Calculated properties

Within PBEsol, MgZn₂O₃ in P6₃mc, hexagonal is found to have an atomic volume of 11.9 Å^3/atom.
LiNbP3O10H in C2 was studied in PBEsol, where its atomic volume equals 16.3 Å^3/atom.
Within PBE, chalcopyrite AgGaS2 in I-42d is found to have an atomic volume of 22.1 Å^3/atom. Measurements on AgGaS2 (I-42d) find a volume of 21.30 Å³/atom (diffraction).
Within LDA, Rb2PtC2 in P-3m1 is found to have an atomic volume of 24.4 Å^3/atom. As measured, it has a volume of 26.08 Å³/atom (diffraction).
Within PBE, Pt₂Ge in P6₃/mmc, hexagonal is found to have an atomic volume of 16.0 Å^3/atom.
wurtzite GaN in P63mc (+1.6% biaxial strain in the (10-10) plane) was studied in GFN1-xTB (tight binding), where its atomic volume equals 13.2 Å^3/atom. Measurements on unstrained GaN (P63mc) find a volume of 11.52 Å³/atom (diffraction).
In2S3 in R-3c was studied in PBE, where its atomic volume equals 22.9 Å^3/atom. Experiment gives it a volume of 21.83 Å³/atom (diffraction).
Within PBEsol, ordered Zr₀.₅Ti₀.₅O₂ in Pmn2₁, orthorhombic is found to have an atomic volume of 18.8 Å^3/atom.